Simulation summary

| formula | symmetry | case | experiment | method | V/N [Å³ per atom] |
|---|---|---|---|---|---|
| δ-hafnium(III) nitride | - | - | volume 11.53 Å³/atom (diffraction) | DFT-LDA | 11.1 |
| zinc blende tin monocarbide | F-43m | - | - | PET-OMAD-S (machine-learned potential) | 15.9 |
| orthorhombic TaIrV | Pnma | - | - | PET-OMat-S (machine-learned potential) | 15.9 |
| monoclinic Sn4S5Se3 | Cm | (100)-plane biaxial strain: -4.5% | - | PET-OMAD-S (machine-learned potential) | 22.8 |
| rhombohedral GaPbTe | R-3m | (0001)-plane biaxial strain: -1.5% | - | rev-vdW-DF2 | 31.6 |
| monoclinic Ru2IrNi | P2/m | at a pressure of 20 GPa | - | DFT-LDA | 12.1 |
| MnFeAlSb | P21 | -3% uniaxial strain along [001] | - | SevenNet-0 (machine-learned potential) | 14.5 |
| stannite copper iron tin sulphide | - | - | volume 19.91 Å³/atom (diffraction) | MACE-MPA-0 (machine-learned potential) | 20.1 |
| monoclinic PtNi7Ge7Si | Cm | (001)-plane biaxial strain: +1.6% | - | GGA-PBEsol | 13.5 |
| orthorhombic TiNbAl2 | Pmmm | - | - | PET-OMat-S (machine-learned potential) | 16.5 |
| NbMo | Pm-3m | - | - | r2SCAN+SOC | 16.7 |
| tetragonal PdAu3 | I4/mmm | ε_[001] = -1.5%, uniaxial | - | GGA-PBEsol | 16.3 |
| orthorhombic TaNbP2 | Imm2 | Imm2 ordered phase, 17% dissimilar pairs | - | GGA-PBE | 15.9 |
| orthorhombic TaNb7P8 | Fmm2 | - | - | revTPSS | 15.7 |
| trigonal HfNb2CN2 | P3m1 | - | - | SevenNet-0 (machine-learned potential) | 11.4 |
| In4Sb3P | P-43m | - | - | DFT-LDA | 31.5 |